Computed values

| crystal | symmetry | system | theory | calculated energy band gap [eV] | expt. |
|---|---|---|---|---|---|
| GeBi₃SbS₇ | No. 156 | - | DFT (LDA) | 0.15 | - |
| Zn₂SnGeO₆ | No. 146 | - | DFT-r2SCAN | 1.77 | - |
| Pb₄SSeTe₂ | No. 5 | - | DFT-HSE06 | 1.06 | - |
| Ba₂ZrTiO₆ (barium zirconium titanium oxide) | No. 225 | 10 GPa | GW (G₀W₀@PBE) | 3.87 | Ba2ZrTiO6 (alloy, Pm-3m) at ambient pressure: band gap 3.3 eV (diffuse reflectance) |